Simulation summary

compound; space group; functional; mean atomic volume [Å³ per atom]; experimental value
Sn2ZnBr6; Cm, No. 8; DFT-r2SCAN; 36.2; -
Gd4Ga2O9; P21/c; DFT-r2SCAN; 14.5; -
Tc2WV; Fm-3m, No. 225; DFT-r2SCAN; 14.4; -
TiHf2O6; C2/c, No. 15; DFT-r2SCAN; 11.3; -
GaBi2AsTe6; P3m1, No. 156; r2SCAN+rVV10; 32.6; -
PtTl2SiS4; I4/mcm, No. 140; r2SCAN+rVV10; 23.1; -
Ti5Cu12O16; I23, No. 197; DFT-HSE06; 20.4; -
Ti5MgB4N4; R-3m, No. 166; DFT-r2SCAN; 9.2; -
Ca2Y; P-3m1; DFT-r2SCAN; 39.3; -
Sc4Nb4C3N5; R-3m; DFT-r2SCAN; 11.2; -
hexagonal antiperovskite Ba3SbN; P63/mmc; r2SCAN+rVV10; 32.5; -
Ba2La4Mg3HfTa2O18; P21/c; DFT-r2SCAN; 13.2; -
Be4Cu2O5; C2, No. 5; r2SCAN+U; 8.2; -
RuAs; P63/mmc; DFT-r2SCAN; 15.8; -
ZnCu; P213, No. 198; DFT-r2SCAN; 12.8; ZnCu (Pm-3m): volume 12.77 Å³/atom (diffraction)
BiYO4; C2/c, No. 15; r2SCAN+rVV10; 12.9; -
SnRuMn; P4/nmm, No. 129; DFT-r2SCAN; 18.2; -
Mg2CdN2; I4/mmm; DFT-r2SCAN; 17.3; -
Pt2ZnCu5O8; Immm, No. 71; r2SCANh; 11.3; -
NaZnSnSb; P21; DFT-r2SCAN; 26.7; -
BaRbSb; Pnma, No. 62; DFT-r2SCAN; 43.8; -
Sn6In6CdCs6; R-3, No. 148; DFT-r2SCAN; 41.8; -
NaSiB6; Cmce, No. 64; DFT-r2SCAN; 9.3; -
SnS; P213; r2SCAN+rVV10; 27.1; SnS (Pnma): volume 24.19 Å³/atom (diffraction)
Cs2AlReC6N6; Fm-3m, No. 225; r2SCAN+rVV10; 17.1; -
SnCs2Te4; Pnma, No. 62; r2SCAN+rVV10; 41.5; -
TiAlYO5; C2/c, No. 15; DFT-r2SCAN; 11.7; -
Cu3NaS8; R-3, No. 148; DFT-r2SCAN; 17.3; -
Fe2Ga; Cmmm; DFT-r2SCAN; 12.5; -
AlRa3N3; P21/c, No. 14; revTPSS; 21.2; -
CaB2C14; Cmmm, No. 65; DFT-r2SCAN; 11.6; -
Bi2Pb3Te6; P3112, No. 151; r2SCAN+rVV10; 35.3; -